Simulation summary

PBE+rVV10L predicts that a two-dimensional crystal of TiSe2 has a calculated smallest direct gap of 0.853 eV.
GW (G0W0@PBE) gives Al3PAsSb (space group P3m1, trigonal) (-2% uniaxial deformation along [11-20]) a calculated smallest direct gap of 1.031 eV.
r2SCAN meta-GGA gives ordered In0.5Al0.5N (space group P3m1, trigonal) (+1.5% uniaxial deformation along [0001]) a calculated smallest direct gap of 0.925 eV. Experiment gives In0.5Al0.5N (alloy, wurtzite, P63mc) an optical gap of 2.56 eV (film, sputtered on sapphire, degenerate n-type 10^20-10^21 cm-3, Burstein-Moss shifted).
HSE06@PBE predicts that SnGeO3 (space group Cm) (remark: doubtful: the step to a band edge, which was taken from another method's bands, may not hold here) has a calculated smallest direct gap of 0.468 eV.
PBE0 predicts that Mn2P2S3Se3 (space group Cm) (remark: doubtful: the step to a band edge, which was taken from another method's bands, may not hold here) has a calculated smallest direct gap of 3.200 eV.
HSE06@PBE predicts that a sheet of In2Sb2S3Te2Se has a calculated smallest direct gap of 1.826 eV.
HSE06@PBE predicts that ordered Sn0.25Si0.75O2 (space group Cmmm, orthorhombic) (+3.38% [010]/[001] shear strain) has a calculated smallest direct gap of 5.484 eV.
revPBE gives NbYO4 (space group P-4m2, tetragonal) a calculated smallest direct gap of 2.098 eV. Experiment gives NbYO4 (C2/c) a band gap of 4.1 eV (powder, absorption edge and luminescence excitation).
HSE06@PBE predicts that La2O3 (space group Pbcn, orthorhombic) has a calculated smallest direct gap of 5.765 eV. As measured, La2O3 (C-form, Ia-3) has an optical gap of 5.6 eV (film, onset of strong absorption, UV absorption edge).
HSE06@PBE gives LiSbO2 (space group Pmma, orthorhombic) a calculated smallest direct gap of 3.150 eV.
PBE0@PBE gives ordered ZnS0.5Se0.5 (space group R3m, rhombohedral) a calculated smallest direct gap of 3.314 eV.
PBE0 gives TiO2 (space group P3221) (+0.8% biaxial strain in the (0001) plane) a calculated smallest direct gap of 5.689 eV. In experiments on unstrained TiO2 (anatase, I41/amd), the smallest direct gap is 3.98 eV (experiment quoted from earlier work).
HSE06 hybrid DFT gives Cu2Li7N3 (space group R-3m, rhombohedral) a calculated smallest direct gap of 1.762 eV.
DFT (PBE) predicts that ordered Ba0.5Ca0.5TiO3 (space group Imm2, orthorhombic) (-2% uniaxial deformation along [100]) has a calculated smallest direct gap of 2.459 eV.
DFT (PBE) predicts that cotunnite-type BaH2 has a calculated smallest direct gap of 3.399 eV.
GW (G0W0@PBE) gives MgHgZnS3 (space group P3m1) (-2.4% biaxial strain in the (0001) plane, other dimensions held) a calculated smallest direct gap of 1.713 eV.
PBEsol0 predicts that Ga3PSb2 (space group P3m1) (at 4.5 GPa) (remark: doubtful: the step to a band edge, which was taken from another method's bands, may not hold here) has a calculated smallest direct gap of 0.351 eV.
DFT (PBE) gives willemite-II Si3N4 (+1.6% uniaxial deformation along [001]) a calculated smallest direct gap of 4.176 eV. Experiment gives unstrained Si3N4 (cubic spinel, Fd-3m) a band gap of 4.8 eV (powder, soft X-ray absorption and emission spectroscopy).
DFT (PBEsol) predicts that TiSrO3 (space group P4/mbm, tetragonal) ((110) plane strained biaxially by -0.8%) has a calculated smallest direct gap of 1.940 eV. Experimentally, unstrained TiSrO3 (cubic perovskite, Pm-3m) has a smallest direct gap of 3.77 eV (single crystal, 300 K, spectroscopic ellipsometry).
PBE0@PBE predicts that ZnTe (space group P6222, hexagonal) has a calculated smallest direct gap of 1.939 eV. In experiments on ZnTe (F-43m), the band gap is 2.26 eV (bulk).
LAK gives AlBN2 (space group Pmm2) a calculated smallest direct gap of 3.613 eV.
DFT (PBE) predicts that GeSiN2O (space group Cm, monoclinic) has a calculated smallest direct gap of 3.408 eV.
HSE06@PBE predicts that BiGaInBr (space group P63mc, hexagonal) (remark: doubtful: the step to a band edge, which was taken from another method's bands, may not hold here) has a calculated smallest direct gap of 0.210 eV.
GW (G0W0@PBE) gives TaAlO4 (space group Cmmm, orthorhombic) a calculated smallest direct gap of 3.540 eV.
HSE06 hybrid DFT gives NaSb2NbO6 (space group P4mm, tetragonal) a calculated smallest direct gap of 2.175 eV.
DFT (PBEsol) predicts that HfZrO4 (space group I41/a) has a calculated smallest direct gap of 4.309 eV.
PW91 predicts that ordered Mo0.5W0.5SSe (space group P3m1, trigonal) has a calculated smallest direct gap of 1.446 eV. Measurements on Mo0.5W0.5SSe (alloy, P63/mmc) find an optical gap of 1.74 eV (nanostructure, UV-Vis absorbance).
PBE0@PBE gives Ba2OBr2 (space group Ibam, orthorhombic) a calculated smallest direct gap of 5.319 eV.
DFT-LDA predicts that ordered Ge0.125Si0.875 (space group P-43m, cubic) ((001) plane strained biaxially by -1.5%) has a calculated smallest direct gap of 0.146 eV.
r2SCAN+D3(BJ) gives ordered In0.5Ga0.5Se (space group R3m, rhombohedral) a calculated smallest direct gap of 0.914 eV.
SCAN gives a two-dimensional crystal of Sn2HfS5Se (biaxial in-plane strain ε = +1.5%) a calculated smallest direct gap of 1.533 eV.
GW (G0W0@PBE) gives TiPbO3 (space group Amm2, orthorhombic) (in the unit cell of BaTiO3) a calculated smallest direct gap of 4.088 eV.